## BaAu2S2 in I41/amd
GGA-PBE results
volume: 28 A^3/atom
experiment: volume = 26.10 Å³/atom (293 K, diffraction)

## monoclinic LiMgBe2H7 in C2
r2SCAN meta-GGA results
net magnetic moment μ: 0.0 μB per atom

## tetragonal SrCrO2 in P4/mmm
r2SCAN+U results
net magnetic moment μ: 0.0 μB per atom

## monoclinic Ca(BH4)2 (calcium borohydride) in Cm
r2SCAN meta-GGA results
formation energy from the elements: -0.4 eV atom⁻¹